Re₂Nb (space group P-3m1, #164) was studied in DFT-PBEsol, where its N(E) within ~0.2 eV of EF equals 0.816 states/eV per atom and its mean magnitude of the group velocity on the Fermi surface equals 5.266 10⁵ m/s.
ThGe2 (space group I41/amd) was studied in DFT-PBEsol, where its N(E) within ~0.2 eV of EF equals 0.578 states/eV per atom.
GeZn₃O₄ (space group P4/mmm, #123) was studied in DFT-r2SCAN, where its N(E) within ~0.2 eV of EF equals 0.056 states/eV per atom.
LiTi3Se6 (space group P-3m1) (+1.2% biaxial strain in the (0001) plane) was studied in SCAN, where its N(E) within ~0.2 eV of EF equals 0.419 states/eV per atom.
Within DFT-PBE, CoRu₅ (space group P-6m2, #187) (cell parameters taken from Ru₅Ir) is found to have a N(E) within ~0.2 eV of EF of 0.944 states/eV per atom, a spin polarization around the Fermi energy of -5.09 % and a largest on-site spin moment of 1.476 Bohr magnetons.
Within DFT-PBE, Co₃Mn (space group P4/mmm, #123) is found to have a N(E) within ~0.2 eV of EF of 1.017 states/eV per atom, a mean magnitude of the group velocity on the Fermi surface of 2.226 10⁵ m/s, a spin polarization around the Fermi energy of -52.90 % and a largest on-site spin moment of 3.159 Bohr magnetons. When Co0.75Mn0.25 (alloy, Fm-3m) is measured, the ordered moment is 0.6 μB (for Co, average moment).
Ge₂Ga₂S₅ (space group P-3m1, #164) was studied in DFT (LDA), where its N(E) within ~0.2 eV of EF equals 0.146 states/eV per atom, its elastic constant C11 equals 78.22 GPa, its elastic constant C12 equals 96.23 GPa, its elastic constant C13 equals 29.51 GPa, its elastic constant C33 equals 65.65 GPa and its elastic constant C44 equals 2.81 GPa.
Within revPBE, SnPt (space group P6₃/mmc, #194) (cell parameters taken from AuSn) is found to have a N(E) within ~0.2 eV of EF of 0.511 states/eV per atom and a mean magnitude of the group velocity on the Fermi surface of 7.646 10⁵ m/s.
FeRuBi₂O₆ (space group R3, #146) (+1.2% equibiaxial strain in (0001)) was studied in DFT-PBE (remark: not the ground state), where its N(E) within ~0.2 eV of EF equals 0.694 states/eV per atom, its largest on-site spin moment equals 3.463 Bohr magnetons, its strain energy equals 2.611 meV/atom and its ⟨σ∥⟩ (tension positive) equals 2.655 GPa.
GeSi₂C₂ (space group R3m, #160) was studied in r²SCAN+rVV10, where its N(E) within ~0.2 eV of EF equals 0.209 states/eV per atom.
Within DFT-PBEsol, InAgOS (space group P3m1, #156) (at p = 4 GPa) is found to have a N(E) within ~0.2 eV of EF of 0.396 states/eV per atom and a mean magnitude of the group velocity on the Fermi surface of 2.891 10⁵ m/s.
Within DFT-PBEsol, Ni₂GeSi (space group Pmc2₁, #26) is found to have a N(E) within ~0.2 eV of EF of 0.271 states/eV per atom.
CaHfAg2Sn4 (space group P4/mmm) (-0.5% uniaxial strain along [110]) was studied in DFT-PBEsol, where its N(E) within ~0.2 eV of EF equals 0.418 states/eV per atom, its strain energy equals 0.201 meV/atom and its uniaxial stress (tension positive) equals -0.484 GPa.
α-Zr (space group P63/mmc) (+2% biaxial strain in the (10-10) plane) was studied in DFT-PBEsol, where its N(E) within ~0.2 eV of EF equals 1.107 states/eV per atom, its mean magnitude of the group velocity on the Fermi surface equals 3.261 10⁵ m/s, its strain energy equals 8.956 meV/atom and its ⟨σ∥⟩ (tension positive) equals 3.152 GPa.
Within SCAN, ReSTe (space group P6₃mc, #186) (cell parameters taken from WSTe) is found to have a N(E) within ~0.2 eV of EF of 0.724 states/eV per atom.
Within PBE+rVV10L, TaZrTi2Si4 (space group Pmmm) is found to have a N(E) within ~0.2 eV of EF of 0.567 states/eV per atom.